First-principles data

AgCuO4 (space group Imma) by PBE -> near-Fermi-level density of states (DOS, window half-width ≈ 0.4 eV) 0.702 states/eV per atom, near-EF spin polarization -2.41 %, maximum spin magnetic moment on a single atom 0.039 μB
Ca3PSb (space group Pmm2), -0.75% biaxial strain in the (010) plane by PBEsol -> a-axis length 4.532 Å, lattice constant b 5.276 Å, unit-cell parameter c 6.968 Å, mass density 2.720 g/cm3, ⟨dNN⟩ 2.894 Å, minimum distance from P to its nearest neighbors 2.835 Å
Ti5V2C2N5 (space group R3m), (0001) in-plane biaxial strain of +3%, no out-of-plane cell relaxation by PET-OMAD-S (machine-learned potential) -> strain energy per atom 31.63 meV per atom, average in-plane normal stress (+ tensile, − compressive) 16.96 GPa
CaWO4 (calcium tungsten oxide) (space group I41/amd) by PET-MAD-S 1.6 (machine-learned potential) -> atomic volume 15.1 Å³/atom [observed: CaWO4 (I41/a): volume 13.04 Å³/atom (298 K, diffraction)]
ScLuO3 (space group R-3c) by PBEsol -> elastic stiffness coefficient c44 55.96 GPa
tetragonal InTe (space group I4/mcm) by PBEsol -> atomic volume 30.5 Å³/atom [observed: InTe (Fm-3m): volume 29.22 Å³/atom (diffraction)]
Bi2Se3 (bismuth triselenide) (space group Immm) by PBE+D3(BJ) -> structural energy difference relative to the R-3m form 240.3 meV per atom
Hf4AuMgAl6 (space group C2/m) by PBEsol -> enthalpy of formation -0.42 eV per atom
ordered ZnS0.5Se0.5 (space group P3m1), -1.6% (0001) biaxial strain by r2SCAN -> directionally averaged hole effective mass (harmonic mean) 0.398 m_e, strain energy per atom 5.450 meV per atom, average in-plane normal stress (+ tensile, − compressive) -2.487 GPa
RuPd2NiGe2 (space group P-4m2) by PBE -> near-Fermi-level density of states (DOS, window half-width ≈ 0.2 eV) 0.788 states/eV per atom
ordered MoSe0.25Te1.75 (space group P3m1), +1% (0001) biaxial strain by r2SCAN (remark: doubtful) -> electron band mass 0.77 m_e
Pb3MgSnS5 (space group I4mm), +1% (100) biaxial strain by LDA -> strain energy per atom 1.638 meV per atom, average in-plane normal stress (+ tensile, − compressive) 1.094 GPa
SrBeTiPb2 (space group P4/nmm), +1.5% (001) biaxial strain by PET-OMat-S (machine-learned potential) -> atomic volume 25.3 Å³/atom
scheelite-type silver perrhenate, +2.4% (100) biaxial strain by PBEsol -> atomic volume 13.8 Å³/atom [observed: unstrained AgReO4 (I41/a): volume 14.18 Å³/atom (297 K, diffraction)]
BaSi2 (barium disilicide) (space group P6/mmm), at 1.5 GPa by SevenNet-0 (machine-learned potential) -> wavenumber of the lowest-lying optical phonon at the Brillouin zone centre (negative if imaginary) -41.32 cm^-1
CuCoNiO4 (space group Pnma) by PBE+U -> enthalpy of formation -0.98 eV per atom